compound; space group; case; lab value; method; remark; result
CsCl-type CoSi; Pm-3m; +1% uniaxial strain along [001], other dimensions held; -; MS0; -; "density of states within about 0.2 eV of the Fermi energy 0.129 states/eV per atom; spin polarization near the Fermi level 41.64 %; maximum local spin moment 0.965 Bohr magnetons; ΔE vs. the undeformed cell 1.177 meV per atom; uniaxial normal stress (compression negative) 3.316 GPa"
LiCdAlS3 (lithium cadmium aluminum sulfide); #8; -; -; DFT-PBEsol; doubtful; directionally averaged hole effective mass (harmonic mean) 1.133 m₀
ordered In0.4Al0.6As0.6P0.4; #160; 4.5 GPa; -; MS-B86bl; -; computed smallest valence-to-conduction band gap at the same k-point 1.996 eV
Ba2SbZnN; #123; -; -; SevenNet-l3i5 (machine-learned potential); -; volume 30.8 Å³ per atom
Rb3AgI4; Cmmm; -; -; DFT (LDA); -; computed smallest valence-to-conduction band gap at the same k-point 2.404 eV
AlN; F-43m; +2% biaxial strain in the (001) plane; -; TM; -; "ΔE vs. the undeformed cell 6.618 meV per atom; ⟨σ_∥⟩ (tension positive) 5.018 GPa"
Co-Ni-Cu-Sn compound Co2NiCu3Sn6; #148; -; -; HISS; -; "density of states within about 0.4 eV of the Fermi energy 0.371 states/eV per atom; energy of mixing ΔE_mix (reference states: NiCuSn2 and CoCuSn2, both in space group P-3m1) 0.438 meV per atom"
RbNa2YCl6; R3; -; -; DFT (r2SCAN); -; θ_D from the mean sound velocity 185.8 K
Hf2TaN3 (hafnium tantalum nitride); #71; -; -; DFT (r2SCAN); -; density of states within about 0.2 eV of the Fermi energy 0.291 states/eV per atom
rhombohedral BaTiO3; -; ε_biax = +1.6% in the (11-20) plane; unstrained BaTiO3 (R3m): volume = 12.83 Å³/atom (diffraction); DFT-PBEsol; -; volume 13.0 Å³ per atom
Sn2ZrS4Se2; #156; -; -; MACE-MPA-0+D3(BJ) (machine-learned potential); -; heat of formation -0.83 eV per atom
Ni6GeSi2; #174; -; -; DFT-PBEsol; -; "density of states within about 0.2 eV of the Fermi energy 0.341 states/eV per atom; Voigt–Reuss–Hill shear modulus 70.86 GPa; isotropic Young's modulus in the Voigt–Reuss–Hill (VRH) scheme 190.8 GPa; second-order elastic constant C11 334.6 GPa; second-order elastic constant C12 170.4 GPa; second-order elastic constant C13 183.7 GPa"
CuMn2InS4; I-42m; -; -; hybrid DFT (HSE06); without LO-TO splitting; top zone-centre optical mode 317 cm⁻¹
BiAsTe2S; #10; at the lattice parameters of BiSbTe2S; -; PET-MAD-S 1.6+D3(BJ) (machine-learned potential); without LO-TO splitting; top zone-centre optical mode 245 cm⁻¹
Ir-Zn-Al compound Ir2ZnAl; #225; -; -; hybrid DFT (HSE06); -; "density of states within about 0.2 eV of the Fermi energy 0.180 states/eV per atom; ⟨v_F⟩ 13.20 10⁵ m/s"
Mg2CdHgS2Se2; Pmm2; +1.5% biaxial strain in the (010) plane; -; mTASK; -; computed smallest valence-to-conduction band gap at the same k-point 2.618 eV
wurtsalt ZnZrN2; #156; -; -; DFT (r2SCAN); -; "a 3.279 Å; cell length c 5.275 Å; crystallographic density D_x 6.242 g/cc; mean nearest-neighbour distance 2.035 Å; Zr–neighbour distance averaged over the 6 closest atoms 2.231 Å"
Zr-Pt-Ag compound Zr4PtAg; #123; -; -; rev-vdW-DF2; -; density of states within about 0.4 eV of the Fermi energy 0.667 states/eV per atom
Ni5Al3; Cmmm; +1% biaxial strain in the (100) plane; -; OFR2; -; volume 11.3 Å³ per atom
ordered Cs2CaTe1.5S0.5; #8; +3% [001]/[010] shear strain; -; TASK; -; computed band gap 4.46 eV
Ni-Pt-Co compound Ni2PtCo; #123; -; -; optB88-vdW; -; magnetic moment per atom 0.90 μ_B/atom
Mg-Au-Ni compound Mg2AuNi; #123; -; -; hybrid DFT (HSE06); -; "density of states within about 0.2 eV of the Fermi energy 0.369 states/eV per atom; ⟨v_F⟩ 8.715 10⁵ m/s"
Ba-Sc-Ag compound BaSc2Ag3; #123; -; -; DFT-PBEsol; -; out-of-plane (c-axis) ρλ product 23.50 10⁻¹⁶ Ω m²
Y-Ti-Co compound YTi2Co2; #69; -; -; MACE-MPA-0 (machine-learned potential); -; volume 17.2 Å³ per atom
Sc2Pd2Zn; Immm; on the lattice of Sc2Ni2Zn; -; DFT (r2SCAN); -; "electron-phonon mass enhancement parameter λ 0.397; mean free path of electrons at 300 K 5.789 nm"
Sr2Sb2O2S3; #12; ε_biax = -2.4% in the (001) plane; unstrained Sr2Sb2O2S3 (P21/c): band gap = 2.44 eV (powder, diffuse reflectance); BEEF-vdW; -; computed smallest valence-to-conduction band gap at the same k-point 1.417 eV
Ga5N2Sb3; R3m; -; -; DFT-PBEsol; without LO-TO splitting; top zone-centre optical mode 604 cm⁻¹
CrNi2PtN (chromium nickel platinum nitride); #123; -; -; rev-vdW-DF2; -; magnetic moment per atom 0.47 μ_B/atom
La2OSe2; #72; -; -; DFT (r2SCAN); -; computed band gap 1.16 eV
Nb3Rh; Pm-3n; +1.5% biaxial strain in the (001) plane, other dimensions held; -; AM05; -; "density of states within about 0.2 eV of the Fermi energy 0.772 states/eV per atom; ΔE vs. the undeformed cell 11.88 meV per atom; ⟨σ_∥⟩ (tension positive) 7.462 GPa"
Ca4ScGa5O13 (calcium scandium gallium oxide); #82; -; -; CAM-B3LYP; doubtful: it includes the strain energy of another functional's geometry; energy of mixing ΔE_mix (reference states: Ca4Sc6O13 and Ca4Ga6O13, both in space group I-43m) 3.996 meV per atom
V3C2N; #71; ε_biax = +1.5% in the (001) plane; -; HISS; -; volume 8.7 Å³ per atom